{"compound": "Co2Pd4Ni3", "space_group": "C2/m", "method": "EAM (force field)", "mean atomic volume [Å^3/atom]": 13.0}
{"compound": "FePd4Au", "space_group": "Pmmm, No. 47", "system": "up-down-up-down spin configuration", "method": "HISS", "maximum local spin moment [μ_B]": 3.674, "energy relative to the FM-initialized state [meV per Fe atom]": 79.41}
{"compound": "CdSe", "space_group": "I-43m, No. 217", "system": "keeping the HgSe lattice", "method": "GW (G₀W₀@HSE06)", "calculated smallest direct gap [eV]": 2.323, "median of the optical transition energies [eV]": 6.126, "experiment": "unstrained CdSe (P63mc): band gap 1.7 eV (bulk)"}
{"compound": "In2B2P3Sb", "space_group": "R3m", "method": "PET-MAD-S 1.6 (machine-learned potential)", "mean atomic volume [Å^3/atom]": 20.1}
{"compound": "ordered Ge0.8125Si0.1875", "space_group": "R3m, No. 160", "method": "DFT-r2SCAN", "cell parameter a [Å]": 3.978, "c [Å]": 77.96, "ρ [g cm⁻³]": 4.796, "avg. NN distance r_NN [Å]": 2.427}
{"compound": "LaHI2", "space_group": "R3m, No. 160", "method": "MACE-MPA-0+D3(BJ) (machine-learned potential)", "mean atomic volume [Å^3/atom]": 29.4}
{"compound": "SnMoS2Se2", "space_group": "Pm, No. 6", "method": "r2SCAN+rVV10", "mean atomic volume [Å^3/atom]": 22.8}
{"compound": "PbMgSSe", "space_group": "R3m", "system": "R3m order with 25% unlike pairs", "method": "DFT-r2SCAN", "average electron effective mass [m_e]": 0.60}
{"compound": "Mg2AgAlTe4", "space_group": "I-42m, No. 121", "system": "under biaxial strain of -1.5% in the (100) plane", "method": "DFT-PBEsol", "mean atomic volume [Å^3/atom]": 31.3}
{"compound": "Li5RuO4", "space_group": "C2/m, No. 12", "method": "MACE-MPA-0 (machine-learned potential)", "lowest Γ-point phonon frequency excluding acoustic modes (imaginary reported as negative) [1/cm]": 127.7}
{"compound": "MnCoZn2", "space_group": "I4/mmm, No. 139", "method": "DFT (LDA)", "mean atomic volume [Å^3/atom]": 11.6}
{"compound": "Sr2NiH4", "space_group": "I4/mmm", "method": "DFT-PBEsol", "single-crystal elastic constant C33 [GPa]": 78.74, "single-crystal elastic constant C44 [GPa]": 16.37, "polycrystalline Poisson's ratio ν (Hill average)": 0.252, "longitudinal acoustic velocity (polycrystalline average) [km/s]": 4.129, "polycrystalline transverse sound velocity [km/s]": 2.377, "Debye temperature derived from elastic moduli [K]": 328.0}
{"compound": "NbRu2Al6", "space_group": "Fmmm, No. 69", "method": "DFT-PBEsol", "ρ [g cm⁻³]": 5.746, "avg. NN distance r_NN [Å]": 2.606, "cell parameter a [Å]": 4.521, "unit-cell edge length b [Å]": 8.595, "c [Å]": 13.59, "⟨d_NN⟩ (Nb site, 14-fold coordination) [Å]": 2.859}
{"compound": "PbC2O4", "space_group": "C2/c, No. 15", "system": "under biaxial strain of +1.6% in the (010) plane, other dimensions fixed", "method": "r2SCAN+rVV10", "remark": "doubtful", "average electron effective mass [m_e]": 3.28}
{"compound": "LuCuNiGe2", "space_group": "I-4m2, No. 119", "method": "MACE-MPA-0 (machine-learned potential)", "G_H [GPa]": 45.98, "Young's modulus (Voigt–Reuss–Hill average) [GPa]": 122.4, "single-crystal elastic constant C11 [GPa]": 169.5, "single-crystal elastic constant C12 [GPa]": 84.20, "single-crystal elastic constant C13 [GPa]": 99.31, "single-crystal elastic constant C33 [GPa]": 187.9}
{"compound": "L12 TiIr3", "space_group": "Pm-3m, No. 221", "system": "pressure: 4 GPa", "method": "MS-B86bl", "mean atomic volume [Å^3/atom]": 13.9, "experiment": "TiIr3 (Pm-3m) at ambient pressure: volume 14.21 Å³/atom (diffraction)"}